tetragonal PbNb₂Ti [P4₂/mmc]
functional: HISS
lowest optical phonon at the zone centre (negative if imaginary): 64.84 cm⁻¹

tetragonal In₃CuCo₄ [P4/mmm]
functional: r2SCAN+rVV10
formation energy: 0.22 eV per atom

Sc2NiAlO6 [R3]
functional: r²SCAN
density of states within about 0.2 eV of the Fermi level: 0.408 states/eV per atom
spin polarisation near the Fermi level: 100 %
largest spin moment on one atom: 0.979 μB

cubic PbSe (lead selenide) [I4̄3m]
functional: PET-MAD-S 1.6 (machine-learned potential)
volume: 60.0 Å³ per atom
observed: PbSe (Fm-3m): volume 28.45 Å³/atom (120 K, diffraction)

orthorhombic Co₃PdPt [Imm2]
functional: mBEEF
density of states within about 0.2 eV of the Fermi level: 0.813 states/eV per atom
spin polarisation near the Fermi level: -64.28 %
largest spin moment on one atom: 2.057 μB

monoclinic C₂₂H₁₈B₂ [P2₁/c], under 2 GPa pressure
functional: HSE06+D3
electron effective mass: 1.57 electron masses

tetragonal Cu₄Ni [P4₂/m], under 12 GPa pressure
functional: LDA (VWN)
density of states within about 0.4 eV of the Fermi level: 0.465 states/eV per atom

rhombohedral Sn₄SiGe₃ [R3m], [0001] axis strained by +1.5%, remaining dimensions unchanged
functional: r²SCAN
mean distance to the nearest neighbour: 2.606 Å
shortest distance from Si to its first shell of neighbours: 2.585 Å
longest distance from Si to its first shell of neighbours: 2.634 Å

tetragonal Pt₄Co [I4/mmm], ferromagnetic
functional: LDA
density of states within about 0.4 eV of the Fermi level: 1.356 states/eV per atom
spin polarisation near the Fermi level: -12.36 %
largest spin moment on one atom: 1.825 μB

tetragonal AuNa₂K₃O₂Te [P4̄m2], -1% (001) biaxial strain
functional: HSE06
electron effective mass: 1.00 electron masses

cubic RhCoMnHf [F4̄3m]
functional: PBEsol
magnetic moment: 1.22 μB per atom

C36H30Se6 [P-1]
functional: HSE06+D3
density: 1.884 g/cm³
mean distance to the nearest neighbour: 1.222 Å
lattice constant a: 5.263 Å
lattice constant b: 8.440 Å
lattice constant c: 19.19 Å
mean distance from the Se site to its 2 nearest neighbours: 1.922 Å

monoclinic In₂Se₅ [Cc]
functional: r²SCAN
remark: doubtful: it includes the strain energy of another functional's geometry
formation energy: -0.47 eV per atom

CsMoBr6 [R-3m]
functional: MS0
remark: doubtful: it includes the strain energy of another functional's geometry
formation energy: -0.95 eV per atom

cubic PbRhZrLi [F4̄3m]
functional: optB88-vdW
remark: without LO-TO splitting
highest zone-center phonon: 350 cm⁻¹

trigonal InAl₅P₂As₄ [P3m1], [11̄00] axis strained uniaxially by -1%
functional: HSE06
lattice constant a: 3.984 Å
lattice constant c: 19.75 Å
density: 3.716 g/cm³
mean distance to the nearest neighbour: 2.433 Å
shortest distance from In to its first shell of neighbours: 2.545 Å
longest distance from In to its first shell of neighbours: 2.550 Å